Computed values

With r2SCAN, we obtain for Li2TiF6 [#162] a calculated band gap of 5.22 eV.
With PBEsol, we obtain for Mg2HgZn2Te5 [#160] (at 2 GPa) a calculated smallest direct gap of 0.712 eV.
With PET-MAD-S 1.6 (machine-learned potential), we obtain for PbCd4S3Se2 [#12] a formation energy of -0.70 eV/atom.
Calculations on antiperovskite Sr3PbO [#221] with r2SCAN+rVV10 yield a volume of 27.2 Å³/atom. Measurements on it find a volume of 27.32 Å³/atom (diffraction).
Calculations on ordered Hf0.75Zr0.25N [#123] with PBEsol yield a phonon-limited resistivity at 300 K of 11.7 μΩ cm.
With HSE06+BSE, we obtain for MgNiO2 [#47] (-4.5% uniaxial strain along [001]) a binding energy of the lowest direct exciton of 3.474 eV.
Calculations on Ba3Sr3As4P2 [#189] with PBEsol yield an elastic constant C33 of 66.59 GPa, an elastic constant C44 of 27.26 GPa, a Poisson's ratio (Hill average) of 0.281, a longitudinal speed of sound in a polycrystal of 3.936 km/s, a transverse speed of sound in a polycrystal of 2.172 km/s and an elastic Debye temperature of 228.1 K.
With r2SCAN, we obtain for Sb4AlNAs4 [#82] (+1% uniaxial strain along [110]) (remark: without LO-TO splitting) a highest zone-center phonon frequency of 391 cm-1.
With HSE06, we obtain for BaSr2ZrAl2O9 [#164] (-1% biaxial strain in the (0001) plane) a calculated band gap of 0.00 eV.
With HSE06+D3(BJ), we obtain for ZrS2 [#166] (at 1 GPa) (remark: without LO-TO splitting) a highest zone-center phonon frequency of 345 cm-1. Measurements on ZrS2 (P-3m1) at ambient pressure find a highest zone-centre phonon of 335 cm⁻¹ (Raman at room temperature).
With PET-OMAD-S (machine-learned potential), we obtain for NbV2Mo [#5] a highest zone-centre vibration of the computed cell of 270.2 cm⁻¹ and an energy of mixing from V3Mo and Nb3Mo in the Immm structure of 43.90 meV/atom.
With MACE-MPA-0 (machine-learned potential), we obtain for NiCoO2 [#166] (+3.6% biaxial strain in the (0001) plane, other dimensions held) (remark: without LO-TO splitting) a highest zone-center phonon frequency of 575 cm-1.
With r2SCAN+SOC, we obtain for Cs2ZnF5 [#123] (+2% biaxial strain in the (001) plane, other dimensions held) an energy relative to the unstrained cell of 2.319 meV/atom and a mean in-plane stress, positive in tension of 0.817 GPa.
With MACE-MPA-0 (machine-learned potential), we obtain for InZnRhO4 [#74] a volume of 12.4 Å³/atom.
Calculations on GaBNAs [#187] (+1% biaxial strain in the (0001) plane, other dimensions held) with PET-OMAD-S+D3(BJ) (machine-learned potential) yield an energy relative to the unstrained cell of 4.803 meV/atom and a mean in-plane stress, positive in tension of 4.962 GPa.
With evGW0@PBEsol, we obtain for Cs2PbSe2O8 [#166] a calculated band gap of 6.13 eV.
Calculations on ScVF6 [#225] with vdW-DF-cx yield a net magnetic moment of 0.25 μB/atom.
Calculations on RuNi2Ga3 [P4/mmm] with HSE06 yield a volume of 12.5 Å³/atom.
With r2SCAN, we obtain for MgY3GaSi [I4/mmm] a formation energy of -0.44 eV/atom.
Calculations on B7N6P [#160] with LDA (remark: doubtful: it includes the strain energy of another functional's geometry) yield a formation energy of -1.21 eV/atom.
Calculations on La6TeS12 [#148] with PBEsol yield a lowest optical phonon at the zone centre (negative if imaginary) of 59.92 cm⁻¹.
Calculations on HfFeNiSi2 [#119] (-1.6% uniaxial strain along [001]) with MS-B86bl yield a density of states within about 0.2 eV of the Fermi level of 0.481 states/eV per atom, an energy relative to the unstrained cell of 3.225 meV/atom and a uniaxial stress, positive in tension of -4.553 GPa.
With revTPSS, we obtain for Ti3MoSi2 [#164] (on the lattice of Ti3MoAl2) a density of states within about 0.2 eV of the Fermi level of 0.800 states/eV per atom.
Calculations on In4SeS3 [Cm] (+0.5% biaxial strain in the (100) plane) with HSE06+D3(BJ) yield a volume of 26.4 Å³/atom.
With PBEsol, we obtain for Pd2AgZn [#225] (at 4 GPa) a lowest optical phonon at the zone centre (negative if imaginary) of 155.5 cm⁻¹.
With LDA, we obtain for VRhGe [#216] a calculated band gap of 0.27 eV.
Calculations on Cu3VS3Se [#160] (+1.5% uniaxial strain along [11-20], other dimensions held) with r2SCAN yield a static dielectric constant of 7.3.
Calculations on CaFeRuGe2 [#119] with r2SCAN yield a net magnetic moment of 0.50 μB/atom.
Calculations on ZrPt3S8 [#164] (on the lattice of Hf3ZrS8) with rVV10 yield a lowest optical phonon at the zone centre (negative if imaginary) of -102.6 cm⁻¹.
Calculations on MgP4O8 [P-1] with OFR2 yield a hole mass (harmonic mean over directions) of 1.822 m_e.
With HSE06, we obtain for Ta5Pd2 [#139] (+2.4% biaxial strain in the (001) plane) a calculated band gap of 0.00 eV.
With PET-OMAD-S (machine-learned potential), we obtain for ZrSi2C3 [#44] (-3% uniaxial strain along [010]) an energy relative to the unstrained cell of 8.544 meV/atom and a uniaxial stress, positive in tension of -6.157 GPa.